Simulation summary

We ran rev-vdW-DF2 on an atomically thin sheet of matlockite-type PbFI (1L nanosheet) and found that its ionization potential is 6.7 eV. We ran LDA on an atomically thin sheet of 3R-tungsten disulphide (R3m) (3 monolayers) (remark: doubtful) and found that its ionization potential is 5.2 eV. In experiments on WS2 (R3m), the ionisation energy is 5.74 eV (film, 1 layer). When an atomically thin sheet of indium(II) sulfide (C2/m) (2 monolayers) is calculated with PBEsol+D3, the ionization potential is 5.8 eV. When an atomically thin sheet of 2H β-gallium(II) selenide (1L nanosheet) is calculated with MS2, the ionization potential is 6.1 eV. Experiment gives GaSe (P-6m2) an ionisation energy of 5.4 eV (ultraviolet photoemission in ultrahigh vacuum). We ran PBEsol on a sheet of Al3In2GaSe6 (remark: doubtful) and found that its ionization potential is 5.9 eV. When the (110) surface of zinc-blende boron antimonide (film thickness 3.7 Å) is calculated with HSEsol, the ionization potential is 5.4 eV. When the (110) surface of Ge3Sn (C2/m) (4.0 Å film, hydrogen-capped) is calculated with WC, the ionization potential is 5.3 eV. When the (11-20) surface of CdZnS2 (R3m) (film thickness 8.0 Å) is calculated with PBE+D3(BJ), the ionization potential is 6.1 eV. When the (110) surface of zinc-blende AlP (F-43m) (9.7 Å film) is calculated with WC, the ionization potential is 5.7 eV. We ran PBE on the (11-20) surface of CuPt-ordered AlGaAs2 (R3m) (8.0 Å film) and found that its ionization potential is 5.2 eV. When the (11-20) surface of InGaAlAs3 (P3m1) (8.2 Å film) is calculated with PBE, the ionization potential is 5.1 eV. We ran LDA on the (11-20) surface of In4AlP3As2 (R3m) (film thickness 8.2 Å) and found that its ionization potential is 5.4 eV. When a sheet of AlNbAs2Br2 (Pm) (2 layers) is calculated with WC (remark: doubtful), the ionization potential is 5.4 eV. When the (110) surface of zinc-blende gallium(III) arsenide (film thickness 6.0 Å) is calculated with RPBE, the ionization potential is 4.9 eV. Measurements on it find an ionisation energy of 5.5 eV (zinc blende, single crystal, (110) face, cleaved in UHV). We ran PBE on the (11-20) surface of Ge3SSeTe (P3m1) (6.0 Å film) and found that its ionization potential is 4.6 eV. When an atomically thin sheet of InGaSe2 (R3m) (2 monolayers) is calculated with optB88-vdW (remark: doubtful), the ionization potential is 5.9 eV.